formula & symmetry & theory & remark & atomic volume [A^3/atom] & experimental value \\
\hline
trigonal Ta$_3$NbSe$_8$ & P$\bar{3}$m1, #164 & HSE06+D3(BJ) & - & 20 & - \\
monoclinic Mg$_2$ZnCd$_3$Se$_4$Te$_2$ & Cm, #8 & PBEsol & - & 28 & - \\
orthorhombic Mg$_6$Sn$_5$Bi & Immm, #71 & r²SCAN & - & 24 & - \\
tetragonal In$_{10}$Sn$_4$Bi & I4/m, #87 & BLYP & doubtful: it relaxed to a cell whose proportions differ from the given one's by over 8% & 37 & - \\
orthorhombic Ti$_3$FeN & Cmcm, #63 & r²SCAN & - & 13 & - \\
CoNi2Zn & I4/mmm & r²SCAN & - & 11 & - \\
Yb2NbAsO8 & I-4m2 & HSE06 & - & 13 & - \\
rhombohedral RbNaHg$_2$Br$_6$ & R$\bar{3}$, #148 & r²SCAN & - & 37 & - \\
monoclinic NiAuZn$_3$ & P2$_1$/m, #11 & r²SCAN & - & 14 & - \\
cubic NbCoCuIn & F$\bar{4}$3m, #216 & r²SCAN & - & 15 & - \\
cubic Zr$_4$Co$_3$NiBi$_4$ & P$\bar{4}$3m, #215 & MACE-MPA-0 (machine-learned potential) & - & 20 & - \\
monoclinic Ag$_4$C$_4$N$_4$TeS$_3$ & Pm, #6 & r²SCAN & - & 22 & - \\
orthorhombic La$_4$NiPt$_5$Mn$_2$Si$_8$ & Fmm2, #42 & HSE06 & - & 18 & - \\
monoclinic Zr$_4$Ir$_3$Co & Pm, #6 & r²SCAN+rVV10 & - & 18 & - \\
YScPd2 & Immm & r²SCAN & - & 20 & - \\
LaPt2Zn4 & P42/mnm & r²SCAN & - & 18 & - \\
Ca3AuIn3SiGe & P-6 & r²SCAN & - & 23 & - \\
tetragonal Li$_4$LaSb$_3$O$_8$ & I4mm, #107 & SevenNet-0 (machine-learned potential) & - & 14 & - \\
tetragonal yttrium oxyselenide & I4/mmm, #139 & SG4 & - & 17 & - \\
monoclinic Zr$_4$Ir$_4$SiGe$_3$ & Pm, #6 & PBEsol & - & 16 & - \\
monoclinic W$_4$Te$_7$S & Pm, #6 & HSE06+D3(BJ) & - & 23 & - \\
orthorhombic Hf$_6$VZn$_5$ & Cmmm, #65 & r²SCAN & doubtful & 18 & - \\
hexagonal dizirconium silicide & P$\bar{6}$2m, #189 & LDA & - & 19 & Zr2Si (I4/mcm): volume = 19.29 Å³/atom (diffraction) \\
trigonal Ni$_9$Pb$_2$Ge & P$\bar{3}$m1, #164 & PET-OMat-S (machine-learned potential) & - & 13 & - \\
monoclinic Ba$_2$SnTe$_3$ & C2/c, #15 & r²SCAN & - & 41 & - \\
monoclinic Cs$_2$K$_2$Zn$_4$Sb$_3$P & Cm, #8 & PET-MAD-S 1.6 (machine-learned potential) & - & 32 & - \\
tetragonal CaNi$_4$Sn$_6$ & I$\bar{4}$2m, #121 & r²SCAN+rVV10 & - & 19 & - \\
rhombohedral NaLuSe$_2$ & R$\bar{3}$m, #166 & r²SCAN & - & 25 & - \\
TaVSe5 & Pmn21 & rev-vdW-DF2 & - & 30 & - \\
tetragonal NiPt$_5$Al$_2$ & I4/mmm, #139 & r²SCAN & - & 14 & - \\
monoclinic Sn$_2$GeTe$_4$ & C2/m, #12 & optPBE-vdW & - & 33 & - \\
As2OSeS & C2/m & rev-vdW-DF2 & - & 20 & - \\